DFT results

In experiments on LaTaO4 (Cmc21) at ambient pressure, the volume is 13.61 Å³/atom (diffraction). At the CHGNet 0.3.0 (machine-learned potential) level, lanthanum orthotantalate (P-4m2) (at 4.5 GPa) shows a volume per atom of 12.3 Å³/atom.
According to DFT (PBEsol), RuNiGe (P63/mmc) has a volume per atom of 12.7 Å³/atom.
According to BLYP, NaYAsBr (R3m) has a volume per atom of 29.4 Å³/atom.
According to DFT (PBEsol), Ca2TiGeO6 (P4/mmm) has a volume per atom of 10.9 Å³/atom.
At the r2SCAN meta-GGA level, Zr2Pb4C3Ge3 (P3m1) shows a volume per atom of 22.8 Å³/atom.
At the DFT-LDA level, ordered PbS0.5Te0.5 (P4/mmm) shows a volume per atom of 28.6 Å³/atom.
According to SevenNet-l3i5 (machine-learned potential), Ag4In4Se7S (R3m) has a volume per atom of 22.8 Å³/atom.
According to r2SCAN+rVV10, GeCr2SiSe6 (R3) has a volume per atom of 22.3 Å³/atom.
At the PBE+D3(BJ) level, CdZnTe2 (P-4m2) (-2.4% biaxial strain in the (110) plane) shows a volume per atom of 30.7 Å³/atom.
At the SCAN level, ordered NiAs0.5Sb0.5 (P-6m2) (at 4 GPa) shows a volume per atom of 14.9 Å³/atom.
According to DFT (PBEsol), BaCaNb2O6 (Amm2) has a volume per atom of 13.1 Å³/atom.
At the DFT (PBE) level, Pd3NiGe2Si2 (Pm) (+1.5% uniaxial strain along [100]) shows a volume per atom of 15.2 Å³/atom.
According to Stillinger-Weber (force field), ordered ZnS0.8Se0.2 (I-4m2) (-1.2% biaxial strain in the (001) plane) has a volume per atom of 20.2 Å³/atom.
At the MACE-MPA-0 (machine-learned potential) level, AuCoPtSn (F-43m) shows a volume per atom of 16.8 Å³/atom.
At the r2SCAN+D3(BJ) level, WNb2ReS8 (Pmm2) shows a volume per atom of 18.4 Å³/atom.
At the GFN1-xTB (tight binding) level, Mo3ZrS8 (P-6m2) (remark: doubtful: it relaxed to a cell whose proportions differ from the given one's by over 8%) shows a volume per atom of 18.6 Å³/atom.
At the PET-OMat-S (machine-learned potential) level, ZrTiNb2N4 (R3m) (-2% biaxial strain in the (0001) plane) shows a volume per atom of 10.8 Å³/atom.
At the DFT-LDA level, Ta4WCN4 (P3m1) shows a volume per atom of 10.5 Å³/atom.
When Pd (Fm-3m) is measured, the volume is 14.75 Å³/atom (diffraction). According to r2SCAN meta-GGA, palladium has a volume per atom of 15.0 Å³/atom.
Experimentally, WN (P-6m2) has a volume of 10.23 Å³/atom (diffraction). At the r2SCAN+SOC level, WN (Fm-3m) shows a volume per atom of 10.2 Å³/atom.
At the MACE-MPA-0 (machine-learned potential) level, C14 NbMn2 (-1% uniaxial strain along [11-20]) shows a volume per atom of 13.1 Å³/atom.
At the DFT (PBE) level, Sn5Si9 (R3m) (-1.2% uniaxial strain along [11-20]) shows a volume per atom of 25.5 Å³/atom.
According to SevenNet-0 (machine-learned potential), Fe2IrNi5 (I4/mmm) (at 16 GPa) has a volume per atom of 10.6 Å³/atom.
At the PET-OMAD-S (machine-learned potential) level, TiNbCuRuAl4 (P-4m2) (+3% uniaxial strain along [100]) shows a volume per atom of 14.8 Å³/atom.